tetragonal Al3CePd / r²SCAN / mean atomic volume: 19.5 Å³ per atom
Ba-La-Cu compound BaLa2Cu (space group P-3m1, trigonal) / r²SCAN / mean atomic volume: 39.2 Å³ per atom
tantalum sulfide TaS2 (space group P42/mnm, tetragonal) / PET-OMAD-S (machine-learned potential) / mean atomic volume: 19.5 Å³ per atom [measured: TaS2 (Fmm2): volume = 35.06 Å³/atom (diffraction)]
Cs6GaBAs4 (space group C2) / MS0 / mean atomic volume: 43.4 Å³ per atom
Mn-Fe-Pt-Ni compound MnFe2Pt4Ni4 (space group Immm, orthorhombic) / r²SCAN / mean atomic volume: 13.1 Å³ per atom
barium palladium tin antimonide BaPd2SnSb (space group P4/nmm, tetragonal) / PET-MAD-S 1.6 (machine-learned potential) / mean atomic volume: 24.4 Å³ per atom
hafnium zirconium oxide HfZrO (space group P3m1, trigonal) / GGA-PBEsol / mean atomic volume: 15.3 Å³ per atom
Au-Ag-Cd-Sn compound Au4Ag2CdSn2 (space group Cm, monoclinic) / BEEF-vdW / mean atomic volume: 21.2 Å³ per atom
Fe2Rh8PtAuGa4 (space group I4/mmm) / r²SCAN (remark: doubtful: it relaxed to a cell whose proportions differ from the given one's by over 8%) / mean atomic volume: 14.0 Å³ per atom
strontium tantalum oxide SrTa2O6 (space group P-31m, trigonal) / MACE-MPA-0 (machine-learned potential) / mean atomic volume: 14.9 Å³ per atom [measured: SrTa2O6 (Pnma): volume = 13.12 Å³/atom (diffraction)]
CsH2I (space group Pmmn, orthorhombic) / r²SCAN / mean atomic volume: 31.6 Å³ per atom
Ba4Si2Te7S (space group Pm) / GGA-PBEsol / mean atomic volume: 36.0 Å³ per atom
Al3InP3Sb (space group Pm, monoclinic) / GFN1-xTB (tight binding) / mean atomic volume: 23.1 Å³ per atom
Co-Ni-Ga compound Co2NiGa3 (space group P4/mmm, tetragonal) / GGA-PBEsol / mean atomic volume: 11.6 Å³ per atom
Ti-Nb compound TiNb4 (space group I4/m, tetragonal) / HSE03 / mean atomic volume: 17.7 Å³ per atom
magnesium lanthanum nitride MgLa2N2 (space group I4/mmm, tetragonal) / GGA-PBEsol / mean atomic volume: 18.9 Å³ per atom